Calculated properties

Hf<sub>3</sub>SSe<sub>4</sub>Te (P3m1, no. 156) ([11-20] axis strained uniaxially by +0.5%) was studied in HSE06+D3(BJ), where its atomic volume equals 24.1 Å^3/atom.

I<sub>2</sub>SSr<sub>4</sub>Te (P2/m, no. 10) was studied in optB88-vdW, where its atomic volume equals 36.0 Å^3/atom.

BaHf<sub>4</sub>O<sub>12</sub>Sr<sub>3</sub> (P4/mmm, no. 123) was studied in PBEsol, where its atomic volume equals 14.0 Å^3/atom.

MgRhZr<sub>2</sub> (P4mm, no. 99) was studied in MS0, where its atomic volume equals 19.6 Å^3/atom.

ordered SrS<sub>0.25</sub>Se<sub>0.75</sub> (Cmmm, no. 65) was studied in PET-OMat-S (machine-learned potential), where its atomic volume equals 30.4 Å^3/atom.

Within BLYP, kesterite Cu<sub>2</sub>GeTe<sub>4</sub>Zn is found to have an atomic volume of 30.3 Å^3/atom.

Within PBEsol, CuAgCoBr4 (I-4) is found to have an atomic volume of 26.3 Å^3/atom.

Within LDA, Au4AgIn (C2/m) (-0.8% uniaxial strain along [001]) is found to have an atomic volume of 17.2 Å^3/atom.

C<sub>2</sub>InMn<sub>2</sub> (Cmmm, no. 65) was studied in PET-OMat-S (machine-learned potential) (remark: not the ground state), where its atomic volume equals 11.4 Å^3/atom.

Within HSE06, Nb2V3Al (R-3m) is found to have an atomic volume of 15.0 Å^3/atom.

platinum monoboride (I4/mmm, no. 139) was studied in SevenNet-l3i5 (machine-learned potential), where its atomic volume equals 13.6 Å^3/atom. Experimentally, PtB (P63/mmc) has a volume of 9.91 Å³/atom (diffraction).

Hf<sub>2</sub>NZn (P6<sub>3</sub>/mmc, no. 194) (under 6 GPa) was studied in PET-OMat-S (machine-learned potential), where its atomic volume equals 15.1 Å^3/atom.

wurtzite cadmium(II) sulfide ([1-100] axis strained uniaxially by +1%) was studied in r2SCAN, where its atomic volume equals 25.5 Å^3/atom. Experimentally, unstrained CdS (P63mc) has a volume of 25.12 Å³/atom (diffraction).

Within r2SCAN, AlHfN<sub>4</sub>W<sub>2</sub> (P3m1, no. 156) is found to have an atomic volume of 12.0 Å^3/atom.

Within PBEsol, Hf<sub>2</sub>Ni<sub>6</sub>Sc<sub>3</sub>Zr (C2/m, no. 12) is found to have an atomic volume of 15.4 Å^3/atom.

iodine chloride (P2<sub>1</sub>/c, no. 14) was studied in LDA, where its atomic volume equals 29.4 Å^3/atom. Measurements on it find a volume of 35.72 Å³/atom (diffraction).